First-principles data

With SevenNet-l3i5 (machine-learned potential), we obtain for Nb₃Ta₂N₅ (space group C2/m, No. 12) (at 4 GPa) a volume of 10.9 Å³ per atom. With PBEsol+D3(BJ), we obtain for 3C-SiC (space group F-43m) (at 2 GPa) a volume of 10.1 Å³ per atom. When SiC (F-43m) at ambient pressure is measured, the volume is 10.35 Å³/atom (diffraction). Calculations on SnCu₂Ag (space group R3m, No. 160) (at 8 GPa) with PET-MAD-S 1.6 (machine-learned potential) yield a volume of 14.8 Å³ per atom. Calculations on VCdO₃ (space group Cmcm, No. 63) (started as Cmcm) with GGA-PBEsol yield a volume of 16.1 Å³ per atom. When VCdO3 (Pnma) is measured, the volume is 13.39 Å³/atom (diffraction). With MACE-MPA-0 (machine-learned potential), we obtain for AlGaIn₂O₆ (space group R3, No. 146) a volume of 11.2 Å³ per atom. Calculations on InAlO₃ (space group R3c, No. 161) (+0.8% biaxial strain in the (0001) plane) with GGA-PBEsol yield a volume of 10.3 Å³ per atom. With r²SCAN, we obtain for NbZrHf₂O₈ (space group P4̄m2, No. 115) a volume of 10.9 Å³ per atom. Calculations on CaAgAs (space group P63/mmc) with GGA-PBE yield a volume of 22.9 Å³ per atom. When CaAgAs (P-62m) is measured, the volume is 21.32 Å³/atom (diffraction). With GGA-PBE, we obtain for Nb₄Ta₂HfN₇ (space group Cm, No. 8) (+0.5% biaxial strain in the (001) plane) a volume of 11.0 Å³ per atom. With MACE-MPA-0 (machine-learned potential), we obtain for TaNS (space group P2₁/c, No. 14) a volume of 14.0 Å³ per atom. Calculations on Ga₄PAsSb₂ (space group I4̄, No. 82) with MACE-MPA-0 (machine-learned potential) yield a volume of 25.6 Å³ per atom. With GFN1-xTB (tight binding), we obtain for wurtzite indium monoarsenide a volume of 28.1 Å³ per atom. Measurements on InAs (F-43m) find a volume of 27.79 Å³/atom (diffraction). With r²SCAN, we obtain for copper thiogallate (CuGaS₂) (space group R3̄m, No. 166) (+3% biaxial strain in the (0001) plane) a volume of 16.2 Å³ per atom. In the lab, unstrained CuGaS2 (I-42d) shows a volume of 18.75 Å³/atom (diffraction). With RPBE, we obtain for Pb3Si (space group P-4m2) a volume of 38.3 Å³ per atom. With GGA-PBEsol, we obtain for AlAg (space group P6̄m2, No. 187) (+2% biaxial strain in the (0001) plane) a volume of 16.5 Å³ per atom. In the lab, unstrained AlAg (R-3m) shows a volume of 17.18 Å³/atom (diffraction). Calculations on Hf2ZrTiO8 (space group C222) (+1% biaxial strain in the (001) plane) with GGA-PBEsol yield a volume of 13.4 Å³ per atom. Calculations on ZrTi3Si2Ge2 (space group Pm) with GGA-PBEsol yield a volume of 15.8 Å³ per atom. Calculations on TaTiPb₂O₆ (space group P4/mmm, No. 123) (at 12 GPa) with SevenNet-0 (machine-learned potential) yield a volume of 12.4 Å³ per atom. Calculations on PbSrFeBiO6 (space group F-43m) with CHGNet 0.3.0 (machine-learned potential) (remark: not the ground state) yield a volume of 14.0 Å³ per atom. Calculations on AlBAs₂ (space group P6̄m2, No. 187) with PBE+D3(BJ) yield a volume of 17.8 Å³ per atom. Calculations on gamma-phosphorus(V) nitride (+2.4% biaxial strain in the (001) plane) with PET-OMat-S (machine-learned potential) yield a volume of 10.0 Å³ per atom. In experiments on unstrained P3N5 (Imm2), the volume is 9.25 Å³/atom (diffraction). Calculations on GeSiO4 (space group P-3m1) with GGA-PBEsol yield a volume of 19.3 Å³ per atom. With SevenNet-l3i5+D3(BJ) (machine-learned potential), we obtain for AlGaAg₂S₄ (space group Ama2, No. 40) a volume of 21.3 Å³ per atom. With GGA-PBE, we obtain for zircon-type scandium(III) phosphate (+1% biaxial strain in the (001) plane) a volume of 11.0 Å³ per atom. As measured, unstrained ScPO4 (I41/amd) has a volume of 10.43 Å³/atom (diffraction).